First-principles data

Crystal	Space group	Case	Functional	Remark	Result	measured
free-standing (001) slab of polar orthorhombic (Pca21) ZrO2 with 12 cation layers	-	polarization along c, 1 F⁻ adsorbed on the positive surface and 1 O replaced by F on the negative surface per 27 Å² cell	one-shot HSE06 on r²SCAN+rVV10 orbitals and geometries	not checked against measurements; rough, as the bare film leaves this phase	reaction energy per pair of surface charges added to the bare film, consuming HF and releasing H2O (negative = favorable) -1.595 eV	-
the gas-phase dissociative ionization e⁻ + n-C4H10 → C2H5⁺ + C2H5 + 2 e⁻	-	parent molecule: butane	B2GP-PLYP-D3(BJ)//ωB97X-D3(BJ)	this method's mean absolute error is over its lab check's limit	Eth (thermochemical, 0 K) 11.67 eV	-
Si3Ge (P-4m2) at a substitutional Sn doping level of 1.5×10²¹/cm³ (4.17% of Si positions)	-	ordered alloy, periodic array of neutral dopants, site beside 2 Si and 2 Ge, at the undoped r2SCAN lattice, site symmetry mm2, no spin-orbit coupling	HSE06 on r²SCAN geometries	not checked against measurements; another form is close in energy, and other methods may prefer it	energy shift of the top of the valence band on doping, with the cores of the host atoms lined up 0.066 eV; VBM spectral weight 96 %; Sn share of the VB edge 6.9 %; CBM energy of the doped crystal relative to the pristine CBM, after alignment at the host cores -0.008 eV; unfolded spectral weight of the conduction band minimum 98 %; fraction of the conduction band edge state on tin 3.2 %	-
bare Ru(0001)	-	reaction Ru(EtCp)(NC4H4) → C11H12NRu* + H* (by C-H scission; Ru(EtCp)(NC4H4) = (ethylcyclopentadienyl)(pyrrolyl)ruthenium) at a full inhibitor layer of bis(dimethylamino)dimethylsilane (bound by SiMe2(NMe2)2 → SiC6H17N2* + ½ H2; 1.9 per nm²), 1.57 nm² cell	r²SCAN+rVV10	not checked against measurements	ΔE, separated reactants → adsorbed products -0.03 eV	-
Cl-passivated 2×1 Si(100) surface with each dimer atom capped by a single Cl	-	one impact of a neutral 15 eV Ar atom, incident along the normal, aimed at a point 0.1 Å from the middle of the widest gap between the top atoms, on a line that passes 1.90 Å from Si 1.2 Å below the top and 0.15 Å from Si 2.5 Å below the top, slab at 0 K, depths below the host's highest atom, negative above it	r²SCAN molecular dynamics	one trajectory, not a mean	distance between the projectile and the closest atom at time 533.4 fs 4.01 Å	-
elementary step SiOH* + * → OH* + Si* on W(110)	-	-	r²SCAN+rVV10//rev-vdW-DF2	the same calculation in rev-vdW-DF2 missed its lab check	transition-state energy relative to the adsorbed reactant 0.96 eV	-
pristine Rh(111)	-	Al atom (in CH3AlCl; bonded to C and Cl, and to 3 Rh of the surface) of reacted AlMe2Cl (split into CH3AlCl (on Rh) and CH3 (on Rh)), adsorbate coverage of 1.01 per nm²	r²SCAN on r²SCAN+rVV10 geometries	other products may be lower	Q_Bader of Al (ground state) 2.13 e; final-state Bader charge of Al, including the core-hole charge 1.53 e; extra electrons in the adsorbate's Bader volumes with the core hole relative to the ground state (overestimate of charge transfer) 1.36	-
amorphous InGaZnO4 of low density (4.75 g/cm³)	-	O atom (bonded to 2 In and 1 Ga; 2.62 Å from the defect) at interstitial H (charge -1; as H on metal; nearest metals In at 1.9 Å, Zn at 1.9 Å, In at 2.3 Å, Ga at 3.1 Å and In at 3.3 Å)	r2SCAN	such values missed their lab check; a learned potential made the glass; usually not the lowest form at this charge; includes a lasting rearrangement of the glass	¹⁷O quadrupole coupling C_Q (eQV_zz/h) 4.06 MHz; quadrupole asymmetry parameter η 0.16	-
amorphous SiO2 with 4.1 OH per nm²	-	reaction O-H* + Si2H6 → O-SiH3* + SiH4 (first ligand exchange), 1.45 nm² cell	transition-state theory on ωB97M-V//r²SCAN+rVV10 with a CCSD(T) cluster correction	r2SCAN+rVV10 missed its lab check on barriers; one patch of a glass that a learned potential made	log10 r (r in s⁻¹ per free site), from the gas phase at 1 Torr and 100 °C -18.9; log10 r (r in s⁻¹ per free site), from the gas phase at 1 Torr and 200 °C -14.6; log10 r (r in s⁻¹ per free site), from the gas phase at 1 Torr and 300 °C -11.8; log10 r (r in s⁻¹ per free site), from the gas phase at 1 Torr and 400 °C -9.8; log10[k(100 °C)/s⁻¹], starting from the adsorbed state -15.3; log10[k(200 °C)/s⁻¹], starting from the adsorbed state -9.6	-
Y(NH3)(H2O)7³⁺ (aq)	-	square antiprism, S = 0	ωB97M-V/SMD//B3LYP-D4 with no outer waters	-	Y IAO atomic charge 1.51 e; intrinsic atomic orbital charge on the ammonia ligand 0.21 e; ⟨q_IAO⟩ of the H₂O ligands 0.18 e; partial charge on the most positive H atom from intrinsic atomic orbital analysis 0.436 e	-
gaseous Ir(hfac)(CO)	-	name: carbonyl(hexafluoroacetylacetonato)iridium	ωB97X-D3(BJ)	-	Hirshfeld atomic charge of Ir 0.16 e; Hirshfeld charge on the hexafluoroacetylacetonato ligand -0.15 e; charge on the carbonyl ligand from Hirshfeld population analysis -0.01 e	-
pristine Co(0001)	-	Cl atom (bonded to 3 Co of the surface; one of 2 alike) of reacted BCl3 (split into BCl (on Co) and 2 × Cl (on Co)), adsorbate coverage of 1.19 per nm²	RPBE ΔSCF on r²SCAN+rVV10 geometries	not checked against measurements; other products may be lower	chemical shift of the chlorine 2p3/2 binding energy relative to chlorine bonded to boron in BCl3 vapour, corrected by adding the work function of the adsorbate-free surface -3.33 eV	-
carbon	#227	copper on a lattice site, charge -1, spin 1, about C2v symmetry, nucleus: C with 4 C at 1.53 to 1.55 Å, 3.93 Å from the atom with the most spin, mean of 2 alike	HSE06	-	A(¹³C) principal value (smallest in magnitude) 11.6 MHz; intermediate-magnitude principal value of the ¹³C hyperfine tensor 11.6 MHz; ¹³C hyperfine principal value Azz (largest in magnitude) 17.2 MHz; core-polarization correction to the ¹³C Fermi-contact hyperfine coupling -1.67 MHz	-
gallium mononitride	-	complex formed by nitrogen-site phosphorus and interstitial fluorine, spin-1/2 center with charge 0, near-Cs symmetry	HSE06	this charge is never the stable one	total spin population on the F atoms 0.13 electrons; total spin population on the Ga atoms 0.20 electrons; total spin population on the N atoms 0.27 electrons; total spin population on the P atoms 0.40 electrons	-
InAs (F-43m) with B replacing 3.12% of the In atoms (5.6×10²⁰ cm⁻³)	-	periodic dopant array, charge state q = 0, cell fixed to the undoped r2SCAN+rVV10 lattice, no SOC	HSE06 on r²SCAN geometries	not checked against measurements	rms electron–impurity matrix element times supercell volume at momentum transfer 0.90 Å⁻¹, 1.27 eV from the band edge 230 eV Å³	-
a-InGaZnO (In:Ga:Zn = 5:1:3)	-	O atom (bonded to 4 In; 2.91 Å from the defect) at an O vacancy holding two H (charge +2; as one H on metal and a hydroxyl; the missing O was bonded to 2 In and 1 Zn; nearest metals In at 2.0 Å, In at 2.1 Å, Zn at 2.3 Å, In at 3.2 Å and Zn at 3.3 Å)	r2SCAN	such values missed their lab check; a learned potential made the glass	¹⁷O quadrupole coupling C_Q (eQV_zz/h) -2.67 MHz; quadrupole asymmetry parameter η 0.77	-
the reaction SiH4* → SiH3* + H* on Mo(110) precovered with 10.7 O per nm²	-	1.12 nm² cell	rev-vdW-DF2	not checked against measurements; an adsorbed state may be short-lived; it may split as it lands; the layer rearranges into a lower form than its reference; the layer rearranges into a higher form than its reference, and a lower one may exist; the layer has a lower arrangement that the search missed	reaction energy relative to isolated adsorbed species, without coadsorbate interactions -1.04 eV	-
reaction Ti(CH3)2Cp2(g) + 3 [Al(CH3)2Cl]2(g) + 13/2 H2(g) → Al3Ti(s) + 3 Al(CH3)Cl2(g) + 2 CpH(g) + 11 CH4(g)	-	-	CCSD(T) with measured sublimation enthalpies and rev-vdW-DF2's formation energy of the solid	-	ΔHr at 298 K -1.58 eV	-
h-boron nitride	-	interstitial potassium	DD-RSH-CAM	a lower state may be missing; a further charge may be stable; this method missed its lab check	highest stable charge q 1 e; q_min (lowest stable charge state) 0.00 e	-
Pt + Hg system (two neutral atoms in free space)	-	putative electronic ground state	scalar-relativistic r²SCAN	-	E_HOMO at R = 1 Å -6.61 eV; E_HOMO at R = 1.1 Å -5.84 eV; E_HOMO at R = 1.2 Å -5.86 eV; E_HOMO at R = 1.3 Å -4.85 eV; E_HOMO at R = 1.4 Å -4.98 eV; E_HOMO at R = 1.5 Å -5.15 eV	-
free-standing (111) slab of polar orthorhombic (Pca21) HfO2 with 8 cation layers	-	polarization along c, 1 F⁻ adsorbed on the positive surface and 1 O replaced by F on the negative surface per 45 Å² cell	r²SCAN+rVV10	not checked against measurements	surface excess stress parallel to the cell edge of length 7.11 Å (positive values indicate tension) 4.35 N/m; surface stress f⊥ (perpendicular to the 7.11 Å cell edge, positive for tension) 3.37 N/m; magnitude of the shear component of the surface stress along the 7.11 Å axis 0.08 N/m	-
C–H bond cleavage of C5H6* to C5H5* and H* over Al-terminated Al3Ta(110)	-	-	harmonic transition-state theory on RPBE//rev-vdW-DF2	-	log10 of the forward rate constant in s⁻¹ at 200 °C 8.0; log10 of the forward rate constant in s⁻¹ at 300 °C 9.0; log10 of the forward rate constant in s⁻¹ at 400 °C 9.8; common logarithm of the reaction probability per molecule striking the surface from the gas at 300 °C -8.2	-
an extra Co atom in hydrogenated amorphous silicon carbonitride (SiCN:H) with 39% H	-	charge +3, Fermi level at mid-gap, mean over cells' lowest sites	PBEsol on r²SCAN geometries	not checked against measurements; the glass is a bond-switching model; charge or spin leaves the guest in some cells; the glass settled further in some cells; this method may prefer other sites	solution energy relative to bulk Co 7.44 eV; E_sol vs. isolated Co atom 1.62 eV	-
beta-trisilicon tetranitride	-	interstitial hydrogen, spin-polarized, total moment 0 μB at charge state +1 and 1 μB at charge state 0, not the lowest-energy structure but a metastable one at charge state 0	DD-r²SCAN + one-dimensional multiphonon theory with HSE06 coupling	one charge is never the lowest (negative U); from an extrapolated curve; other routes probably dominate; near or past the s-wave limit, so it only shows fast capture; such values missed their lab check badly, and real capture can be far faster	σn(T = 300 K) for direct multiphonon capture of an electron at a defect of charge +1 3.6e-13 cm²	-
copper dialuminide	#140	aluminum-site ruthenium	r2SCAN	-	Bader charge on Ru -1.56 e; Ru magnetic moment 0.0 μ_B; defect relaxation volume -5.2 Å^3; nearest Ru–Al separation 2.45 Å; nearest Ru–Cu separation 2.73 Å	-
clean AlN (11-20)	-	reaction Al(CH3)3(g) → Al(CH3)2* + CH3* (dissociative adsorption; Al(CH3)2 goes to the N atom and CH3 to the Al atom) at two bonded surface atoms (bare Al and bare N), 1.07 nm² surface cell	ωB97M-V//r²SCAN+rVV10	not checked against measurements	adsorption energy before reaction (negative if bound) -2.98 eV	-
gaseous InCl2(SMe)	-	name: dichloro(methanethiolato)indium	ωB97M-V//ωB97X-D3(BJ)	-	S(3p) character of the hole left by vertical ionisation 87 %; H(1s) character of the hole left by vertical ionisation 5 %; √⟨r²⟩ of the orbital emptied upon vertical ionization 1.5 Å	-
WCoB	#62	short axis b, intermediate axis a, long axis c	r2SCAN	-	cell parameter a 5.695 Å; b 3.232 Å; unit-cell parameter c 6.572 Å	a = 5.745, b = 3.203, c = 6.652 Å (diffraction, on the paper's own axes)
amorphous Al2O3 with a surface fluorine density of 7.2 nm⁻²	-	Ta atom (bonded to 5 Cl, and to O of the surface) of intact adsorbed TaCl5, adsorbate coverage of 0.90 per nm²	r²SCAN ΔSCF on r²SCAN+rVV10 geometries	not checked against measurements; one small patch, and a learned potential made the glass; the surface is metastable, as it has a lower form; a bond of the surface opens; less sure for a transition metal in a compound	ΔBE(Ta 4f7/2) vs. gas-phase TaCl5 (reference Ta bonded to 5 Cl) -0.54 eV; initial-state part of BE(Ta 4f7/2) − BE(4f7/2 of Ta bonded to 5 Cl in TaCl5 gas) 0.18 eV; Ta 4f7/2 final-state shift (screening part only) vs. Ta bonded to 5 Cl in TaCl5(g) -0.72 eV	-
S substituted for Ti at the (101) twin boundary in TiSi2 (C54 structure)	-	solute coverage 1.24 nm⁻², axes a < b < c	PBEsol	not checked against measurements	energy of segregation from the same kind of site in bulk TiSi2 to the most stable site (negative if bound) -0.37 eV	-
TiO2 in the rutile structure with Nd on 2 of the Ti sites and 1 O site left vacant in 8 formula units	-	lowest-energy configuration found, relaxed to zero stress, space group P1, ideal rutile axes with a ≤ b, single domain at 0 K and constant strain	LDA	the same calculation in r2SCAN+rVV10 missed its lab check; the rutile cell is partly reconstructed; undoped rutile TiO2 comes out much too soft	mean zero-frequency dielectric permittivity ε(0) 24.1; static dielectric tensor component εaa 20.4; static relative permittivity along the b axis 21.3; static k value in the c direction 30.6	-
RuTi	#221	titanium vacancy (V_{Ti}) diffusion, diffusion of a constituent element	optB86b-vdW on r²SCAN geometries	not checked against measurements; activation energies built on it missed their lab check	barrier to long-range 3D migration 2.57 eV	-